DFT results

| Crystal | Symmetry | Case | measured | Theory | Remark | Result |
|---|---|---|---|---|---|---|
| ordered In0.5Al0.5N | R-3m | P = 6 GPa | - | PBEsol | doubtful | average lattice thermal conductivity at room temperature 16.68 W/m-K; κL,c(300 K) 16.55 W/m-K; average κL at room temperature (isotopically pure) 16.70 W/m-K |
| MnAu5 | Cmmm | - | - | PET-OMat-S (machine-learned potential) | - | bulk modulus K 128 GPa |
| Li2NaTa3O9 | P-3m1 | - | - | PBEsol | - | lowest q = 0 optical phonon frequency ν_opt (minus sign if imaginary) -118.1 cm^-1; average ε∞ 5.106; mean long-wavelength refractive index 2.260; linear birefringence (e-ray index minus o-ray index) -0.011 |
| D019 Zr3Al | - | - | Zr3Al (Pm-3m): volume = 21.18 Å³/atom (diffraction) | LDA | - | mean atomic volume 19.9 A^3/atom |